First-principles data

We ran DFT-LDA on a sheet of TiSnSe4 (space group P21/m) (2 layers) (remark: doubtful: the gap is so narrow that the bands may be crossed or inverted) and found that its computed minimum direct band gap is 0.257 eV. We ran HSE06@PBE on the (100) surface of In3P2As (space group I-4m2) (4.2 Å film) and found that its computed minimum direct band gap is 2.329 eV. We ran HSE03 on N-melilite La2N4O3Si3(100) (11.7 Å thick film) and found that its computed minimum direct band gap is 2.768 eV. When AlGa2As3 (space group Cmc21) is calculated with HSE06@PBE, the computed minimum direct band gap is 1.723 eV. In experiments on bulk LuO4V (I41/amd), the band gap is 3.8 eV (single crystal). We ran HSE06 hybrid DFT on zircon-type LuO4V(110) (space group I41/amd, #141) (7.5 Å thick film) and found that its computed minimum direct band gap is 4.181 eV. When ordered Sn0.25Si0.25Ge0.5(11-20) (space group P3m1, #156) (8.2 Å layer with hydrogen surface passivation) is calculated with DFT-LDA, the computed minimum direct band gap is 1.424 eV. When As2MgO6(100) (space group P42/mnm, #136) (4.5 Å thick film) is calculated with DFT (PBEsol), the computed minimum direct band gap is 2.527 eV. When bulk BaS (NaCl structure, Fm-3m) is measured, the smallest direct gap is 3.94 eV (2 K, at X). We ran HSE06@PBE on rock-salt BaS(001) (12.9 Å thick film) and found that its computed minimum direct band gap is 3.057 eV. As measured, bulk O2Ti (anatase, I41/amd) has a smallest direct gap of 3.98 eV (experiment quoted from earlier work). When α-PbO2-type O2Ti(100) (9.2 Å thick film) is calculated with revPBE, the computed minimum direct band gap is 2.433 eV. We ran LAK on Al3PSb2(100) (space group Imm2, #44) (8.4 Å thick film) and found that its computed minimum direct band gap is 1.499 eV. We ran DFT (PBE) on Ge(101) (space group I4/mmm, #139) (10.3 Å layer with hydrogen surface passivation) and found that its computed minimum direct band gap is 1.326 eV. We ran HSE06+D3(BJ) on Cs2GeI6(111) (space group Fm-3m, #225) (19.6 Å thick film) and found that its computed minimum direct band gap is 0.233 eV.